Calculated properties

CsBTeS in C2/m; r²SCAN+rVV10; V/N 34.8 Å3/atom
Sc2SnSe4 in Pnma; r²SCAN+rVV10; V/N 24.2 Å3/atom
La2Ir3Ge4 in Cmcm; r²SCAN; V/N 19.6 Å3/atom
AuRhS2 in C2/m; r²SCAN; V/N 18.4 Å3/atom
Na4BaSb2 in R-3m; r²SCAN; V/N 31.6 Å3/atom
LiZnInS2 in R3m; r²SCAN; V/N 20.1 Å3/atom
LiSr2NCl2 in P-3m1; r²SCAN; V/N 21.2 Å3/atom
CsZn4Sb3 in R-3m; r²SCAN; V/N 28.4 Å3/atom
KBaGeP2 in Fmmm; r²SCAN+rVV10; V/N 30.0 Å3/atom
KCdAs in P4/nmm; r²SCAN; V/N 27.6 Å3/atom
Cs2Na2TiTe4 in P42/mcm; r²SCAN+rVV10; V/N 41.1 Å3/atom
LuScS3 in Imm2; r²SCAN+rVV10; V/N 22.6 Å3/atom
NdAgTe2 in P21212; r²SCAN; V/N 31.9 Å3/atom
CaLaP in R3m; r²SCAN+rVV10; V/N 33.6 Å3/atom
KSn2As2 in C2/m; r²SCAN; V/N 28.6 Å3/atom
Na3TlCl4 in Pm-3m; r²SCAN; V/N 26.4 Å3/atom
AuPH2 in P4222; r²SCAN+rVV10; V/N 15.4 Å3/atom
bismuth oxytelluride in I4/mmm; r²SCAN+rVV10; V/N 20.0 Å3/atom
KMgBi in P4/nmm; HSE; V/N 33.7 Å3/atom
LiTi5N6 in C2/m; r²SCAN; V/N 9.3 Å3/atom
CuTiS2 in Pm; r²SCAN+rVV10; V/N 16.6 Å3/atom
zirconium trichloride in C2/m; r²SCAN+rVV10; V/N 25.5 Å3/atom
LiRu2Si2 in I4/mmm; r²SCAN; V/N 15.7 Å3/atom
MgSbI2 in P-3m1; rev-vdW-DF2; V/N 35.0 Å3/atom
HgICl in I212121; HSE06+D3; V/N 34.2 Å3/atom
Li2HgO2 in I4/mmm; r²SCAN+rVV10; V/N 13.7 Å3/atom
Na2PdCuH6 in Fm-3m; GGA-PBEsol; V/N 8.8 Å3/atom
Y3C3SBr in C2/m; r²SCAN+rVV10; V/N 18.5 Å3/atom
La2MgSi2Te2 in R-3m; r²SCAN; V/N 26.5 Å3/atom
ordered BiI2.5Cl0.5 in Cm; r²SCAN+rVV10; V/N 41.8 Å3/atom
TiMoReAl in F-43m; GGA-PBE; V/N 15.1 Å3/atom
KClO2 in Cmcm; r²SCAN; V/N 17.9 Å3/atom; vs observed: volume 18.07 Å³/atom (293 K, diffraction)